Calculated properties

compound & space group & system & theory & remark & result & expt. \\
\hline
TiMo$_{7}$ & #12 & -2% uniaxial deformation along [001] & r²SCAN & doubtful & E(ε) − E(0) 4.998 meV/atom & - \\
Ir$_{2}$Co$_{3}$ & #71 & biaxially strained by -2.25% in the (001) plane & GGA-PBE & - & net magnetization 0.94 μB/atom & - \\
Ga4PAs2Sb & R3m & +1% biaxial strain in the (0001) plane & GFN1-xTB (tight binding) & - & volume 25.2 Å³ per atom & - \\
cubic yttrium oxide fluoride & #216 & - & HSE06@PBE & - & theoretical VBM–CBM gap 7.66 eV & YOF (R-3m): band gap = 7.2 eV (powder) \\
MgIn$_{2}$HfO$_{6}$ & #164 & +1.5% uniaxial deformation along [11-20] & GGA-PBEsol & doubtful & orientationally averaged effective hole mass (harmonic average) 1.494 m_e & - \\
platinum & - & biaxially strained by -1.2% in the (111) plane & MEAM (force field) & - & E(ε) − E(0) 4.904 meV/atom; average in-plane normal stress (+ tensile, − compressive) -4.465 GPa & - \\
Mg$_{6}$S$_{5}$Se & #156 & - & r²SCAN & doubtful: it includes the strain energy of another functional's geometry & formation energy from the elements -1.62 eV atom⁻¹ & - \\
Ti$_{4}$VCN$_{4}$ & #160 & -1% uniaxial deformation along [0001] & GFN1-xTB (tight binding) & - & volume 8.7 Å³ per atom & - \\
SnPtSe$_{4}$ & - & two-dimensional structure, both in-plane lattice constants changed by +2.4% & rev-vdW-DF2 & - & IP 5.78 eV & - \\
NbSiC2 & Cm & - & SevenNet-0 (machine-learned potential) & - & volume 11.6 Å³ per atom & - \\
Ag8Cu7Al & P3m1 & - & EAM (force field) & - & volume 15.1 Å³ per atom & - \\
B$_{3}$N$_{2}$P & #44 & -0.8% uniaxial deformation along [100] & r²SCAN & - & CBM effective mass 0.33 m_e & - \\
tetragonal rutile tin(IV) oxide & - & - & optB88-vdW & - & volume 12.7 Å³ per atom & volume = 11.92 Å³/atom (diffraction) \\
Mg$_{2}$CdHg$_{2}$Te$_{5}$ & #119 & biaxially strained by -1.5% in the (110) plane & GGA-PBE & - & CBM effective mass 0.07 m_e & - \\
Al4TeSe2S & Cm & - & GGA-PBE & - & density of states within about 0.2 eV of the Fermi energy 0.054 states/eV per atom & - \\
SnCSiO$_{6}$ & #3 & - & GGA-PBE & - & orientationally averaged effective hole mass (harmonic average) 2.304 m_e & - \\
SrPbAsI & #25 & - & HSE06@PBE & - & theoretical lowest direct band-gap energy E$_{dir}$ 1.663 eV & - \\
TlAlPAs & #160 & - & GGA-PBE & without LO-TO splitting & highest Γ-point phonon frequency 355 cm⁻¹ & - \\
copper & #139 & - & RPBE & doubtful: it includes the strain energy of another functional's geometry & energy relative to the body-centred cubic (bcc) structure -1.12 meV/atom & - \\
Ta$_{3}$Nb$_{2}$C$_{5}$ & #166 & - & GGA-PBEsol & - & volume 11.0 Å³ per atom & - \\
chromium monoarsenide & #194 & - & SCAN & - & density of states within about 0.2 eV of the Fermi energy 0.469 states/eV per atom; mean Fermi velocity ⟨v$_{F}$⟩ 4.287 10⁵ m/s; spin polarization near the Fermi level 68.13 %; largest local spin magnetic moment μ$_{spin}$ 3.213 μB & CrAs (orthorhombic MnP-type, Pnma): ordered moment = 1.7 μB (powder, for Cr, neutron diffraction) \\
BiGe2SbS5 & - & sheet, on the lattice of InGe2SbS5 & r²SCAN & - & ⟨d$_{NN}$⟩ 2.685 Å; vertical height h between the lowest and highest atoms 12.97 Å; average nearest-neighbor distance at the 6-coordinate Bi site 2.831 Å & - \\
W$_{3}$MoS$_{2}$Te$_{6}$ & #6 & biaxially strained by +1% in the (001) plane & PBE+D3(BJ) & - & lattice constant a 6.310 Å; unit-cell parameter b 3.398 Å; lattice parameter c 12.98 Å; density ρ 8.818 g/cc; ⟨d$_{NN}$⟩ 2.590 Å; minimum first-shell coordination distance d$_{min}$ of Mo 2.414 Å & - \\
alpha-quartz silicon(IV) oxide & - & biaxially strained by -2% in the (0001) plane & GGA-PBE & without LO-TO splitting & highest Γ-point phonon frequency 1132 cm⁻¹ & unstrained SiO2 (P3221): highest zone-centre phonon = 1157 cm⁻¹ (1.5 K, infrared reflectivity fit) \\